Compound; Space group; System; Functional; Remark; Cell volume per atom [Å^3/atom]; lab value
Hg2Au4Y; I4/mmm; -; DFT (PBEsol); -; 20.0; -
Al4Ga4P5As3; Pmm2; -; DFT (r2SCAN); -; 21.2; -
gray As; R-3m; -2.4% biaxial strain in the (0001) plane; PET-OMat-S+D3(BJ) (machine-learned potential); doubtful: it relaxed to a cell whose proportions differ from the given one's by over 8%; 20.6; unstrained As (R-3m): volume = 21.30 Å³/atom (4 K, diffraction)
Mg3BeS2Se2; R3m; -; DFT (PBEsol); -; 22.0; -